PBE predicts that Fe2CoNi [I4/mmm] has an energy of formation of -0.02 eV/atom.

HSE06 predicts that monoclinic TiGe<sub>2</sub>O<sub>6</sub>(001) surface [#5] (17.6 Å slab) has a calculated smallest direct gap of 5.691 eV.

SCAN predicts that a bismuth-for-tantalum substitution in theta-TaN (1 in every 18 substituted) (remark: doubtful: it includes the strain energy of another functional's geometry) has a substitution energy of 7.49 eV.

PBEsol gives a neutral Cu-on-Y antisite in YPtCu4 [F-43m] (24-atom cell, from the pure elements) (remark: doubtful: it includes the strain energy of another functional's geometry) a defect formation energy of 2.66 eV.

PBE predicts that zinc-blende GaP [F-43m] has a bulk modulus of 78 GPa. When it is measured, the bulk modulus is 89 GPa (cubic).

PET-OMat-S (machine-learned potential) gives the (010) surface of Sr2PdZnSi6 [Cm] (8.8 Å film) a surface energy of 0.61 J/m2.

LDA predicts that trigonal Ge<sub>2</sub>SbAuTe<sub>5</sub>(11-20) surface [#156] (4.2 Å slab) (remark: doubtful: it includes the strain energy of another functional's geometry) has a surface energy of 0.36 J/m2.

PBEsol gives orthorhombic IrPdSi<sub>2</sub>(100) surface [#31] (7.0 Å slab) a work function of 4.80 eV.

PBEsol gives monoclinic Co<sub>3</sub>Al<sub>4</sub>(010) surface [#8] (5.4 Å slab) a density of states within about 0.2 eV of the Fermi level of 1.150 states/eV per atom.

rev-vdW-DF2 gives orthorhombic SiSe<sub>2</sub> (at a (100) biaxial strain of +1.5%) a lattice constant a of 5.921 Å, a lattice constant b of 9.564 Å and a lattice constant c of 5.985 Å. When SiSe2 (Ibam) is measured, a = 5.998, b = 9.669, c = 5.851 Å (diffraction, on the paper's own axes).

vdW-DF gives orthorhombic Co<sub>2</sub>Pd(100) surface [#71] (5.2 Å slab) a work function of 4.20 eV.

PBEsol gives neutral aluminum on the gallium site in rhombohedral ScGaAl<sub>2</sub>O<sub>6</sub> [#146] (40-atom simulation cell, with respect to the elemental phases) a defect formation energy of -2.81 eV.

MACE-MPA-0+D3(BJ) (machine-learned potential) predicts that rhombohedral CdTl<sub>4</sub>As<sub>4</sub>Se [#160] has an elastic constant C44 of 8.16 GPa and a highest zone-centre vibration of the computed cell of 201.5 cm⁻¹.

PBEsol+D3(BJ) predicts that a phosphorus-for-silicon substitution (site 7 of 7) in trigonal ordered Ge<sub>0.125</sub>Si<sub>0.875</sub>C [#156] (dopant: P, 14.3%) has a calculated gap between filled and empty levels of 0.000 eV.

PET-OMat-S (machine-learned potential) predicts that trigonal HfNbN<sub>2</sub> [#164] has a shear modulus (Hill average) of 152.4 GPa, a Young's modulus (Hill average) of 388.4 GPa, an elastic constant C11 of 510.8 GPa, an elastic constant C12 of 183.5 GPa, an elastic constant C13 of 167.5 GPa and an elastic constant C33 of 525.0 GPa.

PBE gives the (110) surface of Li2AgSn [Fm-3m] (6.9 Å film) a surface energy of 0.61 J/m2.

TPSS gives an antimony-for-germanium substitution (site 3 of 4) in monoclinic ordered PtGe<sub>0.5</sub>Si<sub>0.5</sub> [#6] (dopant: Sb, 12.5%) a density of states within about 0.4 eV of the Fermi level of 0.292 states/eV per atom.

r²SCAN gives a neutral strontium monovacancy in rhombohedral Sr<sub>2</sub>BN<sub>2</sub>Br [#166] (24-atom supercell) a net spin moment of the cell of 2 μB and a largest spin moment on one atom of 0.355 μB.

PET-OMat-S+D3(BJ) (machine-learned potential) predicts that a sheet of ordered Sb<sub>2</sub>Te<sub>2.5</sub>Se<sub>0.5</sub> has an energy of formation of -0.01 eV/atom.

PBE gives a substitutional copper impurity in cubic Fe [#225] (1 in every 27 substituted) (remark: doubtful) a density of states within about 0.4 eV of the Fermi level of 1.576 states/eV per atom.

PET-OMat-S (machine-learned potential) gives a sheet of monoclinic ordered SnS<sub>0.75</sub>Se<sub>0.25</sub> [#6] (1-layer) (remark: doubtful: it includes the strain energy of another functional's geometry) an energy of formation of -0.43 eV/atom.

PBEsol gives a gallium-for-aluminum substitution (site 1 of 2) in trigonal Ti<sub>8</sub>Al<sub>4</sub>CN<sub>3</sub> [#164] (dopant: Ga, 8.33%) a density of states within about 0.4 eV of the Fermi level of 0.436 states/eV per atom.

LDA gives orthorhombic ordered Sn<sub>0.5</sub>Si<sub>0.5</sub>O<sub>2</sub>(100) surface [#31] (7.4 Å slab) an ionization energy of 6.73 eV.

PBEsol gives a neutral O vacancy (3-fold site) in LaSc2BiO6 [R3] (30-atom cell) a mean outward shift of the defect site's first shell of neighbours of 0.139 Å and a largest shift of a host atom of 0.669 Å.